Calculated properties

ferroelectric caesium dihydrogen arsenate
functional: r2SCAN
remark: without LO-TO splitting
maximum zone-center phonon frequency (no LO-TO splitting): 2687 1/cm

MnSn2SbO8 (space group Cmmm)
functional: r²SCAN+U
remark: without LO-TO splitting
maximum zone-center phonon frequency (no LO-TO splitting): 793 1/cm

Zr3V3C (space group Fd-3m)
functional: r2SCAN
remark: without LO-TO splitting
maximum zone-center phonon frequency (no LO-TO splitting): 560 1/cm

L12 Mn3Ir (space group Pm-3m)
functional: r2SCAN
remark: without LO-TO splitting
maximum zone-center phonon frequency (no LO-TO splitting): 275 1/cm

dirubidium trimolybdate (space group C2/c)
functional: r2SCAN
remark: without LO-TO splitting
maximum zone-center phonon frequency (no LO-TO splitting): 985 1/cm

Cs2Mn3Se4 (space group Ibam)
functional: r²SCAN+rVV10
remark: without LO-TO splitting
maximum zone-center phonon frequency (no LO-TO splitting): 249 1/cm

ordered Ba1.5Sr0.5NF (space group Cm)
functional: r2SCAN
remark: without LO-TO splitting
maximum zone-center phonon frequency (no LO-TO splitting): 408 1/cm

sodalite-type Cd4Al6O12S
functional: r2SCAN
remark: without LO-TO splitting
maximum zone-center phonon frequency (no LO-TO splitting): 864 1/cm

Y3ZrO6 (space group R-3)
functional: r2SCAN
remark: has imaginary modes; without LO-TO splitting
maximum zone-center phonon frequency (no LO-TO splitting): 699 1/cm

cubic strontium manganese trioxide
functional: r²SCAN+U
remark: without LO-TO splitting
maximum zone-center phonon frequency (no LO-TO splitting): 500 1/cm
observed: highest zone-centre phonon 508 cm⁻¹ (polycrystal, 95.8% dense, 80 K, Raman)

CuInSeS (space group Cc)
functional: r2SCAN
remark: without LO-TO splitting
maximum zone-center phonon frequency (no LO-TO splitting): 303 1/cm

AgIn2SbTe2 (space group Cmc2_1)
functional: r²SCAN+rVV10
remark: without LO-TO splitting
maximum zone-center phonon frequency (no LO-TO splitting): 189 1/cm

MnZr4(PO4)6 (space group R-3)
functional: r²SCAN+U
remark: without LO-TO splitting
maximum zone-center phonon frequency (no LO-TO splitting): 1251 1/cm

LaAg2F6 (space group C2/m)
functional: r2SCAN
remark: has imaginary modes; without LO-TO splitting
maximum zone-center phonon frequency (no LO-TO splitting): 416 1/cm

TaNb3(PO4)6 (space group R3)
functional: PBEsol+U
remark: has imaginary modes; without LO-TO splitting
maximum zone-center phonon frequency (no LO-TO splitting): 1223 1/cm

ordered Cd0.2Zn0.8Se (space group I-4m2)
functional: r2SCAN
remark: without LO-TO splitting
maximum zone-center phonon frequency (no LO-TO splitting): 236 1/cm

pyrite-type manganese ditelluride (space group Pa-3)
functional: r²SCAN+rVV10
remark: without LO-TO splitting
maximum zone-center phonon frequency (no LO-TO splitting): 174 1/cm
observed: highest zone-centre phonon 183 cm⁻¹ (single crystal, polarised Raman scattering)

TiV(PO4)3 (space group R3c)
functional: r2SCAN
remark: has imaginary modes; without LO-TO splitting
maximum zone-center phonon frequency (no LO-TO splitting): 1277 1/cm

Ba3GaO4F (space group I4/mcm)
functional: r2SCAN
remark: without LO-TO splitting
maximum zone-center phonon frequency (no LO-TO splitting): 633 1/cm

MgFeP4O12 (space group C2/c)
functional: r²SCAN+U
remark: without LO-TO splitting
maximum zone-center phonon frequency (no LO-TO splitting): 1339 1/cm

NaTl2MoF6 (space group Fm-3m)
functional: r²SCAN+U
remark: without LO-TO splitting
maximum zone-center phonon frequency (no LO-TO splitting): 530 1/cm

orthorhombic-I hafnium(IV) oxide
functional: r2SCAN
remark: without LO-TO splitting
maximum zone-center phonon frequency (no LO-TO splitting): 784 1/cm
observed: HfO2 (P21/c): highest zone-centre phonon 773 cm⁻¹ (Raman scattering)

ZnAlON (space group Pca2_1)
functional: r2SCAN
remark: without LO-TO splitting
maximum zone-center phonon frequency (no LO-TO splitting): 907 1/cm

pyrite-type CdSe2 (space group Pa-3)
functional: r²SCAN+rVV10
remark: without LO-TO splitting
maximum zone-center phonon frequency (no LO-TO splitting): 272 1/cm